With DFT-PBEsol, we obtain for Be6ZnCdO8 (space group Imm2) a mass per unit volume of 4.205 g/cm3, an average nearest-neighbor distance of 1.668 angstrom, a lattice constant a of 5.588 angstrom, a b lattice parameter of 6.816 angstrom, a c of 7.462 angstrom and an average distance between Zn and its 4 nearest neighbours of 1.944 angstrom.
With PW91, we obtain for ZrCu2Cd(110) surface (space group Fm-3m) (4.5 Å thick film) a work function φ of 4.1 eV.
With SevenNet-l3i5 (machine-learned potential), we obtain for CaCuP(11-20) surface (space group P6_3/mmc) (8.0 Å thick film) a specific surface energy of 1.0 J m-2.
With DFT (r2SCAN), we obtain for neutral V_{N} (next to 6 Ti) in Zr2Ti2CN3 (space group R3m) (supercell of 32 atoms) an average outward movement of the atoms coordinating the defect site of 0.088 angstrom and a greatest distance moved by any host atom of 0.098 angstrom.
Measurements on Nb3Cl8 (P-3m1) find an optical gap of 1.12 eV (100 nm, optical absorption peak). Calculations on triniobium octachloride (space group P-3m1) with PBE+D3(BJ) yield a calculated band gap Eg of 0.0 eV.
Calculations on neutral V_{Hf} (4-fold site) in Hf2SnSiO8 (space group I-4m2) (supercell of 24 atoms) with DFT-PBEsol yield a total magnetization of the cell of 4 Bohr magnetons and a highest spin magnetic moment among all atomic sites of 0.532 Bohr magnetons.
With DFT-PBEsol, we obtain for Ga substituting for Al (next to 4 As) in InAl2As2Sb (space group Imm2) (1 in 10) a calculated largest energy gap near the Fermi level of 0.376 eV and a calculated HOMO-LUMO gap of 0.376 eV.
Calculations on a neutral W-on-S antisite in a sheet of WS2 (36-atom cell) with DFT-PBE (remark: doubtful) yield an ionization potential of 4.8 eV.
With DFT-PBE, we obtain for Bi_{Sn} in SnSiGe2 (space group R3m) (Bi doping level: 14.3%) a lattice constant a of 4.192 angstrom, a c of 20.73 angstrom, a ⟨d⟩ from the doped site to its 4 NNs of 2.759 angstrom and a change in cell volume per atom of 1.883 %.
Calculations on a two-dimensional structure of W2MoS6 (space group Cm) (2L) with rev-vdW-DF2 (remark: doubtful) yield an EA of 4.1 eV.
With DFT-PBE, we obtain for NbMn(010) surface (space group Cmmm) (11.3 Å thick film) a specific surface energy of 1.9 J m-2.
With DFT-PBEsol, we obtain for MnFe2Ni3(110) surface (space group Pmmm) (8.1 Å thick film) a D(E) averaged from about 0.2 eV below to about 0.2 eV above EF of 0.871 states/eV per atom, a spin polarization near EF of -42.17 % and a highest spin magnetic moment among all atomic sites of 3.440 Bohr magnetons.
With DFT-PBE, we obtain for a (010)-oriented slab of iron diantimonide (~13 Å thick) a D(E) averaged from about 0.2 eV below to about 0.2 eV above EF of 0.824 states/eV per atom, a spin polarization near EF of -28.22 % and a highest spin magnetic moment among all atomic sites of 1.979 Bohr magnetons.
With DFT (r2SCAN), we obtain for θ-Al2Cu(100) surface (space group I4/mcm) (6.0 Å thick film) a specific surface energy of 1.4 J m-2.
Calculations on a two-dimensional structure of NiSnO2 with PET-OMat-S (machine-learned potential) (remark: doubtful: the cell and its end members may not have kept one structure) yield a mixing energy relative to isostructural SnO and NiO sheets of -8.463 meV per atom.
With DFT-PBE, we obtain for Au substituting for Mg (site 2 of 2) in Mg4ZnO5 (space group R-3m) (1 in 16) a total magnetization of the cell of 1.001 Bohr magnetons and a highest spin magnetic moment among all atomic sites of 0.456 Bohr magnetons.